DFT results

Compound, Symmetry, Functional, Remark, ω_max(Γ) [cm⁻¹], expt.
Zn2GeSiAs4, I-4, DFT (r2SCAN), without LO-TO splitting, 384, -
SrCa3La2As2O12, P1, r2SCANh, without LO-TO splitting, 735, -
SrCa(O2)2, No. 12, r2SCANh, without LO-TO splitting, 954, -
Th2N2S, No. 164, r2SCANh, without LO-TO splitting, 511, -
Ba6Mo3O14, No. 143, r2SCAN+U, without LO-TO splitting, 904, -
Na2MgSnS4, No. 5, r2SCAN+rVV10, without LO-TO splitting, 386, -
Pb3TiO5, No. 59, DFT (r2SCAN), without LO-TO splitting, 799, -
BaSr4O5, No. 166, r2SCANh, without LO-TO splitting, 458, -
Bi3AsTe6, No. 160, r2SCAN+rVV10, without LO-TO splitting, 174, -
SrTaF7, P21/m, r2SCAN0, without LO-TO splitting, 683, -
Sr3Ga2O6, Cmce, DFT (r2SCAN), without LO-TO splitting, 772, -
Cu2SiSe3, No. 9, r2SCANh, without LO-TO splitting, 445, -
MgMn2SnO6, No. 146, DFT (r2SCAN), without LO-TO splitting, 619, -
Al2SiSe, No. 122, r2SCANh, without LO-TO splitting, 480, -
Mn4Ta2O9, No. 165, r2SCAN+U, without LO-TO splitting, 781, "highest zone-centre phonon 789 cm⁻¹ (polycrystal, 295 K, Raman)"
zincblende beryllium sulfide, No. 216, DFT (r2SCAN), without LO-TO splitting, 560, -
Ca2MoO4, No. 61, hybrid DFT (HSE06), without LO-TO splitting, 746, -
Al4GeO8, No. 12, hybrid DFT (HSE06), without LO-TO splitting, 917, -
indium titanate (In2TiO5), No. 62, hybrid DFT (HSE06), without LO-TO splitting, 832, -
spinel magnesium orthogermanate, -, r2SCAN0, without LO-TO splitting, 811, "highest zone-centre phonon 777 cm⁻¹ (powder, Raman)"
Bi2SiO5, Cmc21, PBE0, without LO-TO splitting, 1036, -
Cu2BeGeS4, No. 82, hybrid DFT (HSE06), without LO-TO splitting, 531, -
Mg2CdZnO4, No. 121, B3LYP, without LO-TO splitting, 524, -
Sr2MgSb2, Cmc21, HSEsol, without LO-TO splitting, 260, -